Calculations on alpha-SnS (Pnma) (start: r²SCAN) with GW (G₀W₀@r2SCAN) yield a calculated band gap of 1.38 eV. As measured, it has a band gap of 1.06 eV (single crystal, XPS and inverse photoemission).